Band gap, by material and method

chalcopyrite AgAlSe2
- calculated, GW (G0W0 from HSE06): 2.71 eV
- calculated, DFT (LDA): 1.01 eV
- calculated, DFT-PBE: 1.10 eV
- calculated, r²SCANh: 2.41 eV
- calculated, HISS, on the r²SCAN structure: 2.79 eV
- calculated, GW (G0W0 from r²SCAN): 2.60 eV
- calculated, HLE16: 2.49 eV
- calculated, DFT-PBEsol: 1.08 eV
- experiment: 2.7 eV (powder, diffuse reflectance)
- experiment: 2.55 eV (chalcopyrite)
- experiment: 2.5 eV

CrB-type YSi
- calculated, DFT-PBE: 0.00 eV
- calculated, hybrid DFT (HSE06): 0.00 eV
- calculated, optPBE-vdW: 0.00 eV
- calculated, RPBE: 0.00 eV
- calculated, DFT-PBEsol: 0.00 eV
- calculated, DFT (r2SCAN): 0.00 eV
- calculated, vdW-DF-cx: 0.00 eV
- calculated, DFT (LDA): 0.00 eV
- experiment: 0 eV (metallic, no gap)

monoclinic Gd2O3
- calculated, DFT (r2SCAN): 3.99 eV
- calculated, hybrid DFT (HSE06): 5.29 eV
- calculated, DFT-PBE: 2.99 eV
- calculated, DFT-PBEsol: 2.89 eV
- calculated, r²SCAN+rVV10: 4.05 eV
- calculated, PBEsol+SOC: 2.85 eV
- experiment: 5.1 eV (optical gap, roughly, at an unstated temperature, by electron energy-loss spectroscopy, on a thinned polycrystal)

Rb2CuBr2Cl2 (Cmce)
- calculated, r²SCAN+U+rVV10: 1.15 eV
- calculated, DFT (LDA): 0.35 eV
- calculated, r²SCAN+rVV10: 0.75 eV
- calculated, DFT (r2SCAN): 0.76 eV
- calculated, LAK: 0.97 eV
- calculated, hybrid DFT (HSE06): 2.37 eV
- experiment: 1.88 eV (optical gap, powder, called the band gap by the source)

Y3Os4Ge13 (Pm-3n)
- calculated, DFT (r2SCAN): 0.00 eV
- experiment: 0 eV (Pr3Rh4Sn13 type, cP40, a metal, no gap)

NaCuZrS3 (Cmcm)
- calculated, DFT (r2SCAN): 0.79 eV
- calculated, hybrid DFT (HSE06): 1.40 eV
- calculated, r²SCAN+rVV10: 0.76 eV
- calculated, DFT-PBEsol: 0.49 eV
- calculated, mTASK: 1.23 eV
- calculated, DFT-PBE: 0.58 eV
- calculated, DFT (LDA): 0.52 eV
- calculated, DD-PBE0: 1.20 eV
- experiment: 1.4 eV (powder, diffuse reflectance)

FeOCl (Pmmn)
- calculated, DFT-PBEsol: 0.13 eV
- calculated, PBEsol with ACBN0's U's, on the r²SCAN+U+rVV10 structure: 2.18 eV
- calculated, DFT (r2SCAN): 1.31 eV
- calculated, DFT (LDA): 0.00 eV
- calculated, G0W0 from HSE06, on the r²SCAN+U+rVV10 structure: 3.95 eV
- calculated, PBE0: 4.04 eV
- calculated, DFT-PBE: 0.31 eV
- calculated, hybrid DFT (HSE06): 2.95 eV
- experiment: 1.9 eV

pyrargyrite Ag3SbS3
- calculated, mBJ: 1.23 eV
- calculated, HSE06@PBE: 1.22 eV
- calculated, DFT-PBE: 0.47 eV
- calculated, DFT-PBEsol: 0.41 eV
- calculated, DD-RSH-CAM with spin-orbit coupling: 1.67 eV
- calculated, DFT (r2SCAN): 0.68 eV
- calculated, DFT (LDA): 0.21 eV
- calculated, hybrid DFT (HSE06): 1.46 eV
- experiment: 1.8 eV (pyrargyrite)
- experiment: 1.93 eV (optical gap, pyrargyrite, single crystal, 300 K, synthetic crystal, absorption edge)
- experiment: 1.91 eV (single crystal, 300 K, optical absorption edge)